A neutral O vacancy (site 4 of 4) in HfSnSi2O8 [Cmm2] (24-atom cell) was studied in HSE06@PBE, where its calculated widest gap near the Fermi level equals 2.417 eV and its calculated gap between filled and empty levels equals 2.417 eV.
Within RPBE, monoclinic GeSi3O8 [C2] is found to have a calculated widest gap near the Fermi level of 5.011 eV and a calculated gap between filled and empty levels of 5.011 eV.
Within HSE06@PBE, a neutral Si-on-C antisite (site 1 of 2) in Si6Sn3GeC2 [P3] (36-atom cell) is found to have a calculated widest gap near the Fermi level of 0.808 eV and a calculated gap between filled and empty levels of 0.808 eV.
rhombohedral InAlO3 [R32] was studied in r2SCAN, where its calculated widest gap near the Fermi level equals 3.232 eV and its calculated gap between filled and empty levels equals 3.232 eV.
SiGe5N8 [Pm] was studied in GLLB-SC, where its calculated widest gap near the Fermi level equals 4.185 eV and its calculated gap between filled and empty levels equals 4.185 eV.
Within PBE, a neutral oxygen vacancy defect in tetragonal MgZnO2 [P-4m2] (32 atoms per supercell) is found to have a calculated widest gap near the Fermi level of 2.259 eV and a calculated gap between filled and empty levels of 2.259 eV. In the lab, MgZnO2 (alloy, P63mc) shows a band gap of 4.5 eV (film).
Within PBE+D3(BJ), a neutral sulfur vacancy defect (site 2 of 4) in monoclinic WMoS4 [Pm] (36 atoms per supercell) is found to have a calculated widest gap near the Fermi level of 0.474 eV and a calculated gap between filled and empty levels of 0.474 eV. In the lab, undoped WMoS4 (alloy, P63/mmc) shows a band gap of 1.4 eV (photoluminescence at ambient conditions).
Potassium replacing strontium in trigonal SrCeO3 [P3m1] (1/6 substitution) was studied in HSE06+D3(BJ), where its calculated widest gap near the Fermi level equals 3.267 eV, its calculated gap between filled and empty levels equals 0.000 eV and its largest spin moment on one atom equals 0.122 μB.
Within PBE0, hexagonal WSSe [P-6m2] is found to have a calculated widest gap near the Fermi level of 2.116 eV and a calculated gap between filled and empty levels of 2.116 eV. As measured, WSSe (P3m1) has an optical gap of 1.9 eV (film, 1 layer, 0 K, photoluminescence).
As substituting for Ge in zinc-blende SiGe [F-43m] (1 in 16) was studied in revPBE, where its calculated widest gap near the Fermi level equals 0.554 eV and its calculated gap between filled and empty levels equals 0.000 eV. Measurements on Si0.5Ge0.5 (alloy, amorphous) find an optical gap of 1.43 eV (film, hydrogenated a-Si,Ge:H, about 50 at.% Ge, magnetron sputtered, Tauc plot).
Within r2SCAN, a neutral bromine vacancy defect in tetragonal SrHBr [P4/nmm] (24 atoms per supercell) is found to have a calculated widest gap near the Fermi level of 2.819 eV and a calculated gap between filled and empty levels of 0.606 eV.
monoclinic InAl2PAs2 [Cm] was studied in HSE06@PBE, where its calculated widest gap near the Fermi level equals 2.139 eV and its calculated gap between filled and empty levels equals 2.139 eV.